1. ordered Zr0.75Ti0.25O2 (space group P-43m, #215): r2SCAN meta-GGA calculated smallest direct gap 3.923 eV
2. Cs3RbTe2 (space group P-4m2), -0.75% biaxial strain in the (001) plane: r2SCAN meta-GGA calculated smallest direct gap 2.202 eV
3. silver aluminum sulfide (space group P3m1, #156): PBE0 calculated smallest direct gap 3.623 eV; vs observed: AgAlS2 (I-42d): band gap 3.19 eV (the energy of the direct band-edge exciton, at 300 K, by thermoreflectance spectroscopy, on a single crystal)
4. TlClBr2 (space group P1, #1): DD-RSH-CAM+SOC calculated smallest direct gap 3.511 eV
5. BiTeF (space group P3m1, #156), +1.6% uniaxial strain parallel to [11-20]: HSE06+D3 calculated smallest direct gap 1.742 eV, elastic strain energy 1.096 meV per atom, uniaxial stress (tension positive) 0.960 GPa
6. In5Sb3S3 (space group Pmm2), on the lattice of In5Sb3Se3: CAM-B3LYP calculated smallest direct gap 2.789 eV
7. GeAs4STe6 (space group P-3m1, #164): r²SCAN+rVV10 calculated smallest direct gap 0.447 eV
8. GeTiN2O (space group I4mm, #107): HSE06 hybrid DFT calculated smallest direct gap 2.330 eV